Calculated properties

- Ba2 Co2 O5 [#9]: r²SCAN+U V/N 15.8 Å³ per atom
- Cs2 K1 P1 [#216]: r²SCAN+rVV10 V/N 36.5 Å³ per atom
- Be2 Tc1 [#194]: DFT (PBE) V/N 9.7 Å³ per atom
- BaTiOF4 [Pbcm]: r2SCAN meta-GGA V/N 14.0 Å³ per atom; vs measured: volume = 14.02 Å³/atom (diffraction)
- Cr4Ge3F24 [R-3]: r²SCAN+U+rVV10 V/N 11.5 Å³ per atom
- Ir3 La1 [#166], non-spin-polarized: DFT (PBE) V/N 18.8 Å³ per atom
- Sc2Ti3CH2 [#166]: DFT (PBEsol) V/N 13.4 Å³ per atom
- V2O5 (vanadium pentoxide) [#9]: r2SCAN meta-GGA V/N 19.1 Å³ per atom; vs measured: V2O5 (Pmmn): volume = 12.65 Å³/atom (diffraction)
- B4 Cr4 Si1 [#131], non-spin-polarized: DFT (PBE) V/N 8.7 Å³ per atom
- PdI5Cl [Ima2]: DFT (PBE) V/N 127.2 Å³ per atom
- B12 Ce3 N2 [#139]: r2SCAN meta-GGA V/N 11.0 Å³ per atom
- Si3B2C3S2 [P3m1]: r²SCAN+rVV10 V/N 11.8 Å³ per atom
- K1 Mo3 S3 [#176]: r2SCAN meta-GGA V/N 21.5 Å³ per atom
- Co2 O4 Rb1 [#82]: HSE06 hybrid DFT V/N 18.0 Å³ per atom
- rutile-type iron(II) fluoride: PBE+U V/N 12.9 Å³ per atom; vs measured: volume = 12.17 Å³/atom (diffraction)
- Al1 Ca2 Co1 O5 [#5]: r2SCAN meta-GGA V/N 11.5 Å³ per atom